Calculated properties

LiZn$_4$As$_3$ (#73)
functional: r2SCAN
volume: 19.2 Å³/atom

CoNi$_4$Ga$_6$ (#123)
functional: r2SCAN
volume: 12.7 Å³/atom

TlSr$_2$BiS$_4$ (#11)
functional: r2SCAN+rVV10
volume: 27.0 Å³/atom

Hg$_2$ZnBr$_6$ (#21)
functional: r2SCAN+rVV10
volume: 31.6 Å³/atom

Ca$_4$CdO$_5$ (#129)
functional: r2SCAN
volume: 13.6 Å³/atom

Ni$_2$SbTe$_2$ (#164)
functional: r2SCAN+rVV10
volume: 21.5 Å³/atom
lab value: Ni2SbTe2 (P63/mmc): volume 20.75 Å³/atom (diffraction)

CsPbBi (#44)
functional: r2SCAN+rVV10
volume: 41.9 Å³/atom

Ba$_3$MoO$_3$N$_2$ (#108)
functional: r2SCAN+rVV10
volume: 18.1 Å³/atom

Zr$_3$BeC$_3$ (#160)
functional: PBE
volume: 12.0 Å³/atom

CaSb$_2$O$_4$ (#135)
functional: r2SCAN
volume: 18.7 Å³/atom

In$_2$S (#164)
functional: r2SCAN+rVV10
volume: 24.8 Å³/atom

MgPdBe4 (F-43m)
functional: r2SCAN+rVV10
volume: 10.3 Å³/atom